Calculated properties

Ga5AlP3As3 (space group Pm), Te substituting for As (site 2 of 3), 1 in 6
functional: GGA-PBEsol
remark: doubtful
substitution energy: 1.06 eV

WMoSSe3 (space group Cm)
functional: PBE+D3(BJ)
hole mass (harmonic mean over directions): 0.893 m_e

rock-salt YBi(110) (space group Fm3̄m), 11.0 Å film
functional: GGA-PBEsol
mean distance to the nearest neighbour: 3.075 Å
distance between the film's outermost nuclei: 9.296 Å
shortest distance between two atoms: 2.998 Å

tetragonal Na₂HgO₂ (space group I4/mmm)
functional: GGA-PBE
lattice constant a: 3.464 Å
lattice constant c: 13.43 Å
density: 5.742 g/cm³
mean distance to the nearest neighbour: 2.138 Å
shortest distance between two atoms: 1.991 Å
expt.: a = 3.413, c = 13.3 Å (diffraction)

NbMoS2Se2 (space group P-6m2)
functional: GFN1-xTB (tight binding)
density of states within about 0.4 eV of the Fermi level: 0.601 states/eV per atom

tetragonal MgZnO₂(110) (space group P4/mmm), 4.2 Å film
functional: GGA-PBEsol
surface energy: 0.86 J/m2

tetragonal Rb₄HCl₃(110) (space group P4/mmm), 12.9 Å film
functional: HSE06@PBE
theoretical band gap: 3.87 eV

rhombohedral Al₃Ta₃N₈ (space group R3̄m), C_N defect (next to 3 Al and 1 Ta), 1 in 16
functional: GGA-PBE
substitution energy: 3.91 eV

trigonal TiO₂(101̄1) (space group P3₂21), 3.9 Å film
functional: HSE
electron affinity: 4.25 eV
expt.: TiO2 (phase not stated): electron affinity = 4.1 eV

orthorhombic PbF₂(010), 5.8 Å film
functional: GGA-PBEsol
electron affinity: 1.79 eV

monoclinic AuSe(010) (space group C2/m), 7.5 Å film
functional: GGA-PBE
work function: 4.89 eV

trigonal ZrOsP (space group P31m), As_P defect (next to 6 Os and 3 Zr), 1 in 9
functional: GGA-PBEsol
remark: doubtful: the average over energy may be far from the value at the Fermi level itself, and can even change the other way
density of states within about 0.4 eV of the Fermi level: 0.465 states/eV per atom